{"formula": "Zr2CN (110)", "sg": "P4/mmm", "case": "9.3 Å thick film", "xc": "RPBE", "theoretical band gap [eV]": 0.00}
{"formula": "LiAgMgC2O6", "sg": "P1", "xc": "LDA", "remark": "doubtful: it includes the strain energy of another functional's geometry", "energy of mixing from Ag2MgC2O6 and Li2MgC2O6 in the R-3 structure [meV/atom]": 23.41}
{"formula": "WMoS3Se", "sg": "Pm", "xc": "PBE+D3(BJ)", "lattice constant a [Å]": 5.515, "lattice constant b [Å]": 3.185, "lattice constant c [Å]": 6.388, "density [g/cm³]": 7.028, "mean distance to the nearest neighbour [Å]": 2.423, "β of the conventional cell [°]": 106.6}
{"formula": "D022 VPt3 (100)", "sg": "I4/mmm", "case": "5.8 Å thick film", "xc": "MEAM (force field)", "surface energy [J/m2]": 2.59}
{"formula": "β-tin Si", "sg": "I41/amd", "case": "(110) surface, 21.9 Å film", "xc": "SCC-DFTB (tight binding)", "density of states within about 0.2 eV of the Fermi level [states/eV per atom]": 0.420}
{"formula": "aluminum (Al)", "case": "(311) film, approximately 11 Å thick", "xc": "optB86b-vdW", "density of states within about 0.2 eV of the Fermi level [states/eV per atom]": 0.425}
{"formula": "TiWN2", "sg": "Cm", "case": "neutral W-on-Ti antisite (site 2 of 2), 24-atom cell", "xc": "PBE", "mean outward shift of the defect site's first shell of neighbours [Å]": -0.011, "largest shift of a host atom [Å]": 0.028}
{"formula": "antimony (Sb)", "sg": "C2/m", "case": "substitutional germanium atom, 3.12% Ge doping, +0.75% biaxial strain in the (11-20) plane", "xc": "PBEsol", "remark": "doubtful", "density of states within about 0.4 eV of the Fermi level [states/eV per atom]": 0.261}
{"formula": "MnFePtCo", "sg": "P4mm", "case": "(110) surface, 4.0 Å film", "xc": "PBEsol", "work function [eV]": 4.85}
{"formula": "K2NiF4-type cesium tetrachlorocadmate (100)", "case": "13.4 Å thick film", "xc": "PBE", "surface energy [J/m2]": 0.14}
{"formula": "ordered Al0.5Ga0.5P0.25As0.75", "sg": "Pm", "case": "neutral vacant aluminum site (next to 4 As), 32 atoms per supercell", "xc": "PBEsol", "remark": "doubtful: the moment doesn't fit the electron count, so bands are partly filled on this k-mesh", "net spin moment of the cell [μB]": 1.678, "largest spin moment on one atom [μB]": 0.138}
{"formula": "lead bromide (PbBr2)", "sg": "Pnma", "case": "sheet, 2 monolayers", "xc": "LDA", "electron affinity [eV]": 4.68}
{"formula": "CsScMoWO8", "sg": "P3m1", "xc": "MACE-MPA-0 (machine-learned potential)", "volume [Å³/atom]": 21.7}
{"formula": "AgAl (001)", "sg": "I4_1/amd", "case": "6.3 Å thick film", "xc": "r2SCAN", "work function [eV]": 4.44}
{"formula": "BaCa5 (100)", "sg": "C2/m", "case": "9.8 Å thick film", "xc": "PBE", "mean distance to the nearest neighbour [Å]": 3.869, "distance between the film's outermost nuclei [Å]": 6.944, "shortest distance between two atoms [Å]": 3.775}
{"formula": "BeZn2SSe2", "sg": "P3m1", "xc": "HSE06", "theoretical band gap [eV]": 3.08}
{"formula": "HfSTe", "case": "neutral vacant hafnium site in a sheet, in-plane strain εxx = εyy = +2.4%, 36 atoms per cell, elemental reference states", "xc": "PBE", "remark": "doubtful: it includes the strain energy of another functional's geometry", "formation energy [eV]": 4.30}
{"formula": "In4GaSb3As2", "sg": "Cm", "xc": "PBEsol", "volume [Å³/atom]": 30.7}
{"formula": "WGeSi (110)", "sg": "I4mm", "case": "4.6 Å thick film", "xc": "rev-vdW-DF2", "work function [eV]": 4.77}
{"formula": "lead metavanadate (PbV2O6)", "sg": "C2/m", "case": "sheet, 1 monolayer", "xc": "LDA", "remark": "doubtful", "electron effective mass [m_e]": 4.83}
{"formula": "CoNiO2", "sg": "R-3m", "case": "oxygen-site fluorine, doped with 25% fluorine", "xc": "LDA", "remark": "not the ground state; doubtful", "density of states within about 0.4 eV of the Fermi level [states/eV per atom]": 1.286, "spin polarisation near the Fermi level [%]": -59.34, "net spin moment of the cell [μB]": 8.023, "largest spin moment on one atom [μB]": 2.309}
{"formula": "magnesium sulfide (MgS)", "sg": "P6_3mc", "case": "magnesium-site copper (site 1 of 2), 1-in-16 replacement", "xc": "r2SCAN", "substitution energy [eV]": 3.67}
{"formula": "ordered Sn0.25Si0.75 (11-20)", "sg": "P3m1", "case": "4.0 Å slab, dangling bonds saturated with H", "xc": "HSEsol", "ionization potential [eV]": 5.96}
{"formula": "Li2MgPb", "sg": "P6_3/mmc", "experiment": "Li2MgPb (Fm-3m): volume = 19.49 Å³/atom (diffraction)", "xc": "RPBE", "volume [Å³/atom]": 23.6}
{"formula": "HfTiN2Cl2", "sg": "Pmm2", "case": "sheet, 1 layer", "xc": "MACE-MPA-0 (machine-learned potential)", "remark": "doubtful: it includes the strain energy of another functional's geometry", "formation energy [eV/atom]": -1.76}
{"formula": "Li2GaAlO4", "sg": "C2/m", "xc": "PBEsol", "theoretical widest gap near the Fermi level [eV]": 4.755, "theoretical gap between filled and empty levels [eV]": 4.755}
{"formula": "TaWCo6", "sg": "P-6m2", "case": "cobalt-site nickel (site 2 of 2), 16.7% Ni doping, +0.75% biaxial strain in the (0001) plane", "xc": "LAK", "density of states within about 0.4 eV of the Fermi level [states/eV per atom]": 0.757}
{"formula": "LaCoSi (100)", "sg": "P4/nmm", "case": "6.0 Å thick film", "xc": "PBEsol", "density of states within about 0.2 eV of the Fermi level [states/eV per atom]": 0.884}
{"formula": "Ta3C2N", "sg": "R32", "xc": "PBEsol", "formation energy [eV/atom]": -0.64}
{"formula": "In", "sg": "Fm-3m", "experiment": "In (I4/mmm): bulk modulus = 41.9 GPa", "xc": "PBE", "bulk modulus [GPa]": 34}
{"formula": "TiSnW2S4Se4", "case": "sheet", "xc": "optB86b-vdW", "remark": "doubtful: it includes the strain energy of another functional's geometry", "energy of mixing from TiWS2Se2 and SnWS2Se2 as such sheets [meV/atom]": 41.92}
{"formula": "Fe3Co2Ni", "sg": "Cmmm", "xc": "PBE", "lattice constant a [Å]": 3.891, "lattice constant b [Å]": 11.68, "lattice constant c [Å]": 3.030}